Computed values

* ScThB2N2 in Amm2, orthorhombic: r2SCAN computed band gap 0.0 eV
* RaSbO3 in Fm-3m, cubic: HSE06 computed band gap 1.4 eV
* beta-PtO2 in Pnnm: HSE06 computed band gap 1.8 eV [experiment: PtO2 (P-3m1): band gap = 1.8 eV (nanostructure, quoted from Jin et al.)]
* WO3 (tungsten trioxide) in R3c, rhombohedral: HSE06 computed band gap 3.5 eV [experiment: WO3 (phase not stated): band gap = 2.8 eV (indirect, approximate)]
* CsLiBeCl4 in I-4, tetragonal, start: r²SCAN: GW (G0W0 from r2SCAN) computed band gap 9.1 eV
* K2O (potassium oxide) in Pnma, orthorhombic: HSE06 computed band gap 3.7 eV
* CsCu2I3 in Cmcm, orthorhombic: r2SCAN+rVV10 computed band gap 2.7 eV
* CsNa2Au3Bi2 in P-3m1, trigonal: HSE06 computed band gap 0.4 eV
* AgSbSe2 (silver antimony selenide) in Fd-3m, cubic: HSE06 computed band gap 0.5 eV [experiment: AgSbSe2 (rocksalt (B1), Fm-3m): band gap = 0.6 eV]
* zinc-blende sodium chloride: r2SCAN+rVV10 computed band gap 5.5 eV [experiment: NaCl (Fm-3m): band gap = 8.97 eV]
* Li2Pt2B in Pbam, orthorhombic, treated as non-magnetic: r2SCAN computed band gap 0.0 eV
* NaLiCu2O4 in P-1, triclinic: HSE06 computed band gap 2.4 eV